First-principles data

compound	space group	case	theory	remark	result	experimental value
cubic lanthanum dihydride	-	(001) plane strained biaxially by +1%, remaining dimensions unchanged	r²SCAN	-	lowest ω_opt(Γ) (< 0 if imaginary) 786.5 cm⁻¹; basal-plane resistivity due to electron-phonon scattering at 300 K 23.05 μΩ cm; c-axis ρe-ph at 300 K 22.40 μΩ cm; electron-phonon coupling constant λ 0.265; 300 K electron mean free path 7.812 nm	unstrained LaH2 (Fm-3m): resistivity = 30 μΩ cm (295 K)
TaWAl4	P4/mmm	-	PBEsol	-	mean atomic volume 15.6 Å³/atom	-
fcc potassium	-	-	PBE	-	density of states within about 0.2 eV of the Fermi energy 0.649 states/eV per atom; average electron speed at the Fermi level 9.013 10⁵ m/s; stiffness matrix element C11 4.28 GPa; stiffness matrix element C12 8.08 GPa; stiffness matrix element C44 5.00 GPa; unscreened plasma energy averaged over polarisation directions 4.739 eV	K (Im-3m): plasma energy = 3.84 eV (300 K, extrapolated from infrared, Drude fit from infrared)
niobium indium carbide MAX phase	P63/mmc	-	PW91	-	density of states within about 0.2 eV of the Fermi energy 0.445 states/eV per atom	-
AlB2N2P	P3m1	-0.75% biaxial strain in the (0001) plane	LAK	-	E(ε) − E(0) 1.931 meV/atom; average in-plane stress (tensile positive) -3.751 GPa	-
hcp Cd	P63/mmc	-0.8% uniaxial strain along [0001]	PBE	-	basal-plane ρλ 12.36 10⁻¹⁶ Ω m²; ρ0 × λ (∥ c) 12.08 10⁻¹⁶ Ω m²	-
tetragonal LaPd2Ga2	I4/mmm	-	PET-OMAD-S (machine-learned potential)	doubtful: it relaxed to a cell whose proportions differ from the given one's by over 8%	bulk modulus B0 93 GPa	-
wurtzite aluminum nitride	P63mc	-1.5% biaxial strain parallel to (0001)	AM05	-	me* 0.31 mₑ	-
Al3PAs2	P3m1	+2% biaxial strain in the (10-10) plane, other dimensions held	HSE06+D3(BJ)	-	calculated minimum direct band gap 2.667 eV	-
marcasite-type iron diselenide	Pnnm	-	PBEsol	without LO-TO splitting	highest optical phonon frequency at Γ 327 cm⁻¹	-
NaTl-type LiCd	Fd-3m	-	r²SCAN	-	density of states within about 0.2 eV of the Fermi energy 0.314 states/eV per atom; average electron speed at the Fermi level 10.87 10⁵ m/s; unscreened plasma energy averaged over polarisation directions 7.462 eV; mean ρ0 × λ over crystal directions 10.15 10⁻¹⁶ Ω m²	-
rhombohedral ScGaPAs	R3m	using the InGaPAs cell parameters	LDA	-	stiffness matrix element C33 117.7 GPa; stiffness matrix element C44 0.94 GPa; Poisson's ratio νH in the Hill approximation 0.445	-
B1 sodium chloride	-	+0.8% strain applied along the [110] axis	PBE+D3(BJ)	-	E(ε) − E(0) 0.162 meV/atom; tension-positive uniaxial stress 0.291 GPa	-
tetragonal Ge2Si	I41/amd	+3% biaxial strain parallel to (001)	Tersoff (force field)	-	mean atomic volume 22.5 Å³/atom	-
trigonal Nb4Al2CN	P-3m1	-	RPBE	-	density of states within about 0.2 eV of the Fermi energy 0.420 states/eV per atom	-
L12 Pt3In	Pm-3m	-	r²SCAN	-	electron-phonon coupling constant λ 0.431; 300 K electron mean free path 5.662 nm	-